Simulation summary

compound; space group; system; method; result; lab value
WSiB; P63mc; -; DFT (r2SCAN); magnetic moment 0.0 μB per atom; -
La4NiTi2N7; I4mm; -; DFT (r2SCAN); "shear modulus of elasticity 43 GPa; elastic modulus (E) 118 GPa"; -
Ca2TiVN4; P2_1/m; double counting: following, bands: pbesol, kelvin: 600; PBEsol+DMFT at 600 K, paramagnetic; "paramagnetic DMFT band gap 0.0 eV; m*/m_band (DMFT) 1.37; γ_DMFT per f.u. 7.2 mJ/(mol K²); largest dynamically screened local magnetic moment along a single axis in the paramagnetic phase (DMFT) 0.30 μB; largest equal-time local moment along one axis in DMFT 1.64 μB"; -
VPd2Cu; Pmmm; -; DFT (r2SCAN); magnetic moment 0.0 μB per atom; -
Cr2RuSb6; P2_1/c; -; r2SCAN+rVV10; E_form -0.1 eV per atom; -
Y2Ge2VN5; P-42_1m; no spin; DFT (r2SCAN); "ρ 5.03 g/cm³; cohesive energy 5.41 eV per atom"; -
Tl2HgS4; I-4; -; r2SCAN+rVV10; "ρ 6.69 g/cm³; E_hull (compound itself excluded from the hull) 77 meV atom⁻¹; cohesive energy 2.70 eV per atom"; -
Si3B2N6; R-3c; -; hybrid DFT (HSE06); calculated direct gap Eg^dir 2.75 eV; -
SnNbO3; R3m; -; r2SCAN+rVV10; magnetic moment 0.0 μB per atom; -
CdI2-type PdTe2; -; -; DFT (r2SCAN); compression modulus 53 GPa; bulk modulus 102 GPa (trigonal CdI2 type, high-pressure X-ray diffraction)
Ta3C2O2; R-3m; -; r2SCAN+rVV10; V/N 11 Å³ per atom; -
LiTiO2; I4_1/amd; -; a learned potential; relative energy of the lowest competing CSP structure (this crystal = 0, both MLIP-relaxed) 10 meV atom⁻¹; -
Fe2Co3In; P-3m1; -; DFT (r2SCAN); compression modulus 175 GPa; -
Li2HgSiTe4; I-42m; -; r2SCAN+rVV10; calculated direct gap Eg^dir 1.18 eV; -
In2VAsSe6; P-1; -; r2SCAN+rVV10; "ρ 5.76 g/cm³; E_hull (compound itself excluded from the hull) 11 meV atom⁻¹; cohesive energy 3.56 eV per atom; DOS at EF 0.16 per eV per atom"; -
Li2Pd(OH)6; P-3; -; r2SCAN+rVV10; E_form -1.2 eV per atom; -
Mg2TaO4; Cm; no spin; DFT (r2SCAN); V/N 11 Å³ per atom; -
CoIBr; I2_12_12_1; -; r2SCAN+rVV10; magnetic moment 0.0 μB per atom; -
ScAlP2; I4_1/amd; -; r2SCAN+rVV10; magnetic moment 0.0 μB per atom; -
MgBeTe2; P3m1; -; r2SCAN+rVV10; "ρ 4.72 g/cm³; E_hull (compound itself excluded from the hull) 156 meV atom⁻¹; cohesive energy 3.27 eV per atom"; -
Ag4Se; Pmn21; -; r2SCAN+rVV10; "ρ 9.28 g/cm³; E_hull (compound itself excluded from the hull) 14 meV atom⁻¹; cohesive energy 3.14 eV per atom; DOS at EF 0.15 per eV per atom"; -
Fe2F5; P-1; -; r2SCAN+U; compression modulus 44 GPa; -
Sr3Fe2O5; Cmmm; -; r2SCAN+U; E_form -2.4 eV per atom; -
NaGaH4; P2_1/c; -; DFT (r2SCAN); first-step weight loss due to H2 release 2.08 %; -